Calculated properties

orthorhombic TlSbS₃ in Cmc2₁, #36 / r2SCAN+D3(BJ) / minimum optical phonon frequency ω_min at the Γ point (imaginary modes negative) 26.57 cm⁻¹
orthorhombic LaSc₃ in Cmmm, #65 / MACE-MPA-0 (machine-learned potential) / minimum optical phonon frequency ω_min at the Γ point (imaginary modes negative) 69.95 cm⁻¹
tetragonal MgHg₄STe₄ in I4̄m2, #119, -1.5% biaxial strain in the (001) plane / GGA-PBEsol / minimum optical phonon frequency ω_min at the Γ point (imaginary modes negative) 13.20 cm⁻¹
trigonal Mg₃Cd₃Se₅Te in P3m1, #156, -0.8% uniaxial strain along [0001] / r²SCAN / minimum optical phonon frequency ω_min at the Γ point (imaginary modes negative) 22.05 cm⁻¹
trigonal Sr₃Mg₂Cu₂As₄ in P3̄m1, #164 / GGA-PBEsol / minimum optical phonon frequency ω_min at the Γ point (imaginary modes negative) 55.36 cm⁻¹ / average κL at 300 K 4.230 W m⁻¹ K⁻¹ / κph(300 K) perpendicular to the c axis 4.757 W m⁻¹ K⁻¹ / lattice thermal conductivity κL along c at 300 K 3.176 W m⁻¹ K⁻¹ / orientation-averaged phonon thermal conductivity at 300 K for isotopically pure material 4.271 W m⁻¹ K⁻¹
SrPd5 in P6/mmm / GGA-PBEsol / minimum optical phonon frequency ω_min at the Γ point (imaginary modes negative) 63.40 cm⁻¹
L21 TiCu₂Al / HISS / minimum optical phonon frequency ω_min at the Γ point (imaginary modes negative) 150.3 cm⁻¹
Ba3As2P4N8O6 in P-1, +2.4% uniaxial strain along [001], other dimensions held / r²SCAN / minimum optical phonon frequency ω_min at the Γ point (imaginary modes negative) 55.06 cm⁻¹ / mean electronic dielectric constant ε∞ 3.689 / isotropically averaged refractive index n(λ → ∞) 1.921
hexagonal ScInS₂ in P6₃/mmc, #194, -4.5% biaxial strain in the (0001) plane, other dimensions held / PET-OMAD-S (machine-learned potential) / minimum optical phonon frequency ω_min at the Γ point (imaginary modes negative) 44.34 cm⁻¹
rhombohedral boron phosphide in R3̄m, #166 / GGA-PBEsol / minimum optical phonon frequency ω_min at the Γ point (imaginary modes negative) 196.1 cm⁻¹ / average κL at 300 K 362.8 W m⁻¹ K⁻¹ / κph(300 K) perpendicular to the c axis 389.9 W m⁻¹ K⁻¹ / lattice thermal conductivity κL along c at 300 K 308.8 W m⁻¹ K⁻¹ / orientation-averaged phonon thermal conductivity at 300 K for isotopically pure material 397.6 W m⁻¹ K⁻¹; vs experimental value: BP (F-43m): thermal conductivity 350 W/(m K) (300 K); BP (zincblende, F-43m): thermal conductivity 4.6 W/(cm K), or 460 W/(m K)
trigonal IrPt₂Al₂ in P3̄m1, #164, at 20 GPa / HSE / minimum optical phonon frequency ω_min at the Γ point (imaginary modes negative) 148.6 cm⁻¹
Ti2AgCu in P4mm, on the lattice of Hf2AgCu / r²SCAN / minimum optical phonon frequency ω_min at the Γ point (imaginary modes negative) 104.9 cm⁻¹
trigonal In₂AlP₂Bi in P3̄m1, #164 / PET-MAD-S 1.6 (machine-learned potential) / minimum optical phonon frequency ω_min at the Γ point (imaginary modes negative) 20.77 cm⁻¹
orthorhombic Ta₂NbAsP₂ in Amm2, #38, -1% uniaxial strain along [001] / GGA-PBEsol / minimum optical phonon frequency ω_min at the Γ point (imaginary modes negative) 135.2 cm⁻¹
rhombohedral Lu₂YAlO₆ in R3̄, #148, on the lattice of La2YAlO6 / r²SCAN / minimum optical phonon frequency ω_min at the Γ point (imaginary modes negative) 122.9 cm⁻¹
orthorhombic manganese phosphide in Cmcm, #63 / r²SCAN / minimum optical phonon frequency ω_min at the Γ point (imaginary modes negative) -129.0 cm⁻¹
monoclinic GaSeI in C2/m, #12, on the lattice of AlSeI / HSE06+D3 / minimum optical phonon frequency ω_min at the Γ point (imaginary modes negative) 24.83 cm⁻¹
rhombohedral MgCd₂Zn₂O₅ in R3m, #160, +1% biaxial strain in the (10-10) plane / HSE / minimum optical phonon frequency ω_min at the Γ point (imaginary modes negative) 38.09 cm⁻¹
trigonal ordered InAs₀.₂₅Sb₀.₇₅ in P3m1, #156 / GGA-PBEsol / minimum optical phonon frequency ω_min at the Γ point (imaginary modes negative) 27.10 cm⁻¹
Mg2Zn3CdS2Se4 in P1, -3% biaxial strain in the (100) plane / GGA-PBEsol / minimum optical phonon frequency ω_min at the Γ point (imaginary modes negative) 45.95 cm⁻¹
orthorhombic SnSi₃CGe₃ in Pmm2, #25 / GFN1-xTB (tight binding) / minimum optical phonon frequency ω_min at the Γ point (imaginary modes negative) 47.52 cm⁻¹
tetragonal HfTiIr₄Zn₂ in P4/mmm, #123 / PET-OMat-S (machine-learned potential) / minimum optical phonon frequency ω_min at the Γ point (imaginary modes negative) 90.73 cm⁻¹
tetragonal Sc₂MnFeAu₈ in I4/mmm, #139 / GGA-PBEsol / minimum optical phonon frequency ω_min at the Γ point (imaginary modes negative) 39.29 cm⁻¹
MoW3 in Immm / HSE / minimum optical phonon frequency ω_min at the Γ point (imaginary modes negative) 130.8 cm⁻¹
K2V2Br5Cl in Amm2, on the lattice of Rb2V2Br5Cl / GGA-PBEsol / minimum optical phonon frequency ω_min at the Γ point (imaginary modes negative) -31.38 cm⁻¹
C2ZnN2S2 in P21/c / MACE-MPA-0+D3(BJ) (machine-learned potential) / minimum optical phonon frequency ω_min at the Γ point (imaginary modes negative) -58.99 cm⁻¹
EuGe2 in I4/mmm / PET-OMat-S (machine-learned potential) / minimum optical phonon frequency ω_min at the Γ point (imaginary modes negative) 97.78 cm⁻¹
hexagonal SrAuP in P6₃/mmc, #194, on the lattice of SrAuAs / N12 / minimum optical phonon frequency ω_min at the Γ point (imaginary modes negative) 37.00 cm⁻¹
rhombohedral Pt₅Ag₃ in R3̄m, #166 / GGA-PBEsol / minimum optical phonon frequency ω_min at the Γ point (imaginary modes negative) 80.85 cm⁻¹ / 300 K lattice-scattering resistivity in the basal plane 6.574 uOhm cm / phonon contribution to the c-axis resistivity at 300 K 8.477 uOhm cm / λep 0.227 / electron mean free path at 300 K 12.47 nm
tetragonal ordered Ga₀.₂Al₀.₈N in I4/m, #87 / GGA-PBEsol / minimum optical phonon frequency ω_min at the Γ point (imaginary modes negative) 236.2 cm⁻¹ / mean electronic dielectric constant ε∞ 5.612 / isotropically averaged refractive index n(λ → ∞) 2.369 / optical birefringence (extraordinary minus ordinary) 0.014
CdZn4S3Te2 in R3m, at 1 GPa / HSE / minimum optical phonon frequency ω_min at the Γ point (imaginary modes negative) 28.80 cm⁻¹
tetragonal Ga₂Se₂Te in I4₁md, #109, -4.5% biaxial strain in the (110) plane, other dimensions held / PET-MAD-S 1.6 (machine-learned potential) / minimum optical phonon frequency ω_min at the Γ point (imaginary modes negative) 49.04 cm⁻¹